DFT results

Compound; Symmetry; Case; Method; Remark; Result; expt.
rhombohedral Au1 Sb1 Sn2; R-3m; -; r²SCAN; -; "DOS within ~0.2 eV of EF 0.419 states/eV per atom; average Fermi velocity 9.936 10⁵ m/s"; -
tetragonal Al1 Fe1 Mn1; P4/nmm; -; GGA-PBEsol; -; E_f -0.25 eV atom⁻¹; -
rhombohedral Ag1 I5 Li4; R3m; -; r2SCAN+D3(BJ); -; harmonic mean of the directional hole effective masses 0.780 m₀; -
cubic Mg3 Sr1; Fm-3m; -; r²SCAN; -; "GH 15.76 GPa; VRH-averaged elastic modulus E 39.93 GPa; C11 41.17 GPa; C12 22.26 GPa; C44 22.19 GPa; Hill-averaged Poisson ratio 0.267"; -
orthorhombic Ag1 Mo4 Ru1 W2; Pmmm; -; DFT-LDA; doubtful: it includes the strain energy of another functional's geometry; E_f 0.25 eV atom⁻¹; -
MnAlSi; I4mm; -; GGA-PBEsol; -; E_f -0.48 eV atom⁻¹; -
trigonal elemental selenium; P3_121; ε_biax = -1% in the (10-10) plane; r2SCAN+D3(BJ); -; "lowest optical phonon frequency at Γ (imaginary shown as negative) 108.1 1/cm; lattice thermal conductivity (κxx + κyy + κzz)/3 at room temperature 1.936 W/mK; lattice thermal conductivity perpendicular to the c axis at room temperature 0.809 W/mK; c-axis lattice thermal conductivity at room temperature 4.189 W/mK; orientation-averaged phonon thermal conductivity at room temperature for isotopically pure material 1.969 W/mK"; "unstrained Se (P3121): thermal conductivity = 2.04 W/(m K) (300 K); unstrained Se (P3221): thermal conductivity = 4.52 W/(m K) (along c, 300 K, recommended value from a compilation of measurements); unstrained Se (gray, P3121): thermal conductivity = 1.31 W/(m K) (in the basal plane, 300 K)"
triclinic Cl5 H2 In1; P1; -; r2SCAN+D3(BJ); -; E_f -0.94 eV atom⁻¹; -